{"compound": "orthorhombic Mg2Pd2Al", "space_group": "Immm", "method": "r²SCAN", "remark": "without LO-TO splitting", "maximum zone-center phonon frequency (no LO-TO splitting) [1/cm]": 371}
{"compound": "cubic ZnO2", "space_group": "Pa-3", "system": "(001)-plane biaxial strain: +3%", "method": "PET-OMat-S (machine-learned potential)", "remark": "without LO-TO splitting", "maximum zone-center phonon frequency (no LO-TO splitting) [1/cm]": 832}
{"compound": "rhombohedral B4PBiSb2", "space_group": "R3m", "method": "N12", "remark": "without LO-TO splitting", "maximum zone-center phonon frequency (no LO-TO splitting) [1/cm]": 732}
{"compound": "tetragonal TaIrRhZn", "space_group": "I-4m2", "system": "uniaxially strained by +1.5% along [001]", "method": "GGA-PBEsol", "remark": "without LO-TO splitting", "maximum zone-center phonon frequency (no LO-TO splitting) [1/cm]": 204}
{"compound": "Cd2Sc3InO8", "space_group": "R-3m", "system": "-2.4% biaxial strain in the (0001) plane", "method": "r²SCAN+D3(BJ)", "remark": "without LO-TO splitting", "maximum zone-center phonon frequency (no LO-TO splitting) [1/cm]": 659}
{"compound": "rhombohedral Ge3Si7", "space_group": "R3m", "system": "+1.5% equibiaxial strain in (0001), other strain components zero", "method": "Tersoff (force field)", "remark": "without LO-TO splitting", "maximum zone-center phonon frequency (no LO-TO splitting) [1/cm]": 505, "measured": "Ge3Si7 (alloy, Fd-3m): highest zone-centre phonon 499 cm⁻¹ (film, Raman)"}
{"compound": "orthorhombic B2S3", "space_group": "Cmc21", "system": "+1% strain along [100], no Poisson relaxation", "method": "r²SCAN", "remark": "without LO-TO splitting", "maximum zone-center phonon frequency (no LO-TO splitting) [1/cm]": 713}
{"compound": "monoclinic Sn4S7Te", "space_group": "Pm", "method": "rVV10", "remark": "without LO-TO splitting", "maximum zone-center phonon frequency (no LO-TO splitting) [1/cm]": 315}
{"compound": "monoclinic KLi2SbSe3S", "space_group": "Cm", "method": "r²SCAN", "remark": "without LO-TO splitting", "maximum zone-center phonon frequency (no LO-TO splitting) [1/cm]": 367}
{"compound": "hexagonal Mo2BSn", "space_group": "P63/mmc", "method": "PET-OMat-S (machine-learned potential)", "remark": "without LO-TO splitting", "maximum zone-center phonon frequency (no LO-TO splitting) [1/cm]": 624}
{"compound": "monoclinic BaPbCdO2Br2", "space_group": "Cm", "method": "SevenNet-l3i5 (machine-learned potential)", "remark": "without LO-TO splitting", "maximum zone-center phonon frequency (no LO-TO splitting) [1/cm]": 476}
{"compound": "rhombohedral Na2TaBiO6", "space_group": "R3", "system": "(0001)-plane biaxial strain: +0.8%", "method": "GGA-PBEsol", "remark": "without LO-TO splitting", "maximum zone-center phonon frequency (no LO-TO splitting) [1/cm]": 794}
{"compound": "tetragonal CaPtSn", "space_group": "P4/nmm", "method": "MACE-MPA-0 (machine-learned potential)", "remark": "without LO-TO splitting", "maximum zone-center phonon frequency (no LO-TO splitting) [1/cm]": 172}
{"compound": "rhombohedral InCu2Sn4", "space_group": "R-3m", "system": "(11-20)-plane biaxial strain: +1%", "method": "GGA-PBEsol", "remark": "without LO-TO splitting", "maximum zone-center phonon frequency (no LO-TO splitting) [1/cm]": 154}
{"compound": "tetragonal CsKH2I4", "space_group": "I422", "method": "SevenNet-0+D3(BJ) (machine-learned potential)", "remark": "without LO-TO splitting", "maximum zone-center phonon frequency (no LO-TO splitting) [1/cm]": 658}
{"compound": "rhombohedral AgGeP", "space_group": "R3m", "system": "same cell size and shape as AgSiP", "method": "PET-OMat-S+D3(BJ) (machine-learned potential)", "remark": "without LO-TO splitting", "maximum zone-center phonon frequency (no LO-TO splitting) [1/cm]": 456}
{"compound": "Heusler NbCo2Al", "space_group": "Fm-3m", "method": "BEEF-vdW", "remark": "without LO-TO splitting", "maximum zone-center phonon frequency (no LO-TO splitting) [1/cm]": 312}
{"compound": "ScAsS2", "space_group": "P1", "method": "GGA-PBEsol", "remark": "without LO-TO splitting", "maximum zone-center phonon frequency (no LO-TO splitting) [1/cm]": 366}
{"compound": "ScTiCo4", "space_group": "F-43m", "method": "r²SCAN", "remark": "without LO-TO splitting", "maximum zone-center phonon frequency (no LO-TO splitting) [1/cm]": 350}
{"compound": "hexagonal ScAg2Al3", "space_group": "P6/mmm", "system": "same cell size and shape as ScCu2Al3", "method": "HSE", "remark": "without LO-TO splitting", "maximum zone-center phonon frequency (no LO-TO splitting) [1/cm]": 532}
{"compound": "Hf2PtS6", "space_group": "P-3m1", "system": "+2% uniaxial strain along [11-20]", "method": "HSE06+D3", "remark": "without LO-TO splitting", "maximum zone-center phonon frequency (no LO-TO splitting) [1/cm]": 350}
{"compound": "cubic Mo3Pb", "space_group": "Pm-3n", "system": "same cell size and shape as Mo3Sn", "method": "PET-OMat-S (machine-learned potential)", "remark": "without LO-TO splitting", "maximum zone-center phonon frequency (no LO-TO splitting) [1/cm]": 228}
{"compound": "tetragonal TaIr2Ga", "space_group": "I4/mmm", "method": "GGA-PBEsol", "remark": "without LO-TO splitting", "maximum zone-center phonon frequency (no LO-TO splitting) [1/cm]": 206}
{"compound": "ZrTiIr", "space_group": "Imma", "method": "GGA-PBEsol", "remark": "without LO-TO splitting", "maximum zone-center phonon frequency (no LO-TO splitting) [1/cm]": 368}
{"compound": "Ba2AgP", "space_group": "R-3m", "method": "HSE", "remark": "without LO-TO splitting", "maximum zone-center phonon frequency (no LO-TO splitting) [1/cm]": 200}
{"compound": "YMn2Ga2C", "space_group": "P4/mmm", "system": "-2% uniaxial strain along [100]", "method": "MACE-MPA-0 (machine-learned potential)", "remark": "without LO-TO splitting", "maximum zone-center phonon frequency (no LO-TO splitting) [1/cm]": 521}
{"compound": "BeAg2SnTe3Se", "space_group": "P1", "method": "GGA-PBEsol", "remark": "without LO-TO splitting", "maximum zone-center phonon frequency (no LO-TO splitting) [1/cm]": 468}
{"compound": "orthorhombic Co3Ga2Ge", "space_group": "Cmmm", "method": "HSE", "remark": "without LO-TO splitting", "maximum zone-center phonon frequency (no LO-TO splitting) [1/cm]": 255}
{"compound": "Sr2AlNbO6", "space_group": "P4/mmm", "method": "MACE-MPA-0 (machine-learned potential)", "remark": "without LO-TO splitting", "maximum zone-center phonon frequency (no LO-TO splitting) [1/cm]": 695}
{"compound": "triclinic Tl3Ga3SeS2Te3", "space_group": "P1", "system": "external pressure of 3 GPa", "method": "rVV10", "remark": "without LO-TO splitting", "maximum zone-center phonon frequency (no LO-TO splitting) [1/cm]": 300}
{"compound": "MgZn3Se2Te2", "space_group": "P3m1", "system": "-1.2% biaxial strain in the (0001) plane", "method": "SevenNet-0 (machine-learned potential)", "remark": "without LO-TO splitting", "maximum zone-center phonon frequency (no LO-TO splitting) [1/cm]": 286}
{"compound": "tetragonal MgAg2GeSe4", "space_group": "I-42m", "method": "MACE-MPA-0 (machine-learned potential)", "remark": "without LO-TO splitting", "maximum zone-center phonon frequency (no LO-TO splitting) [1/cm]": 253}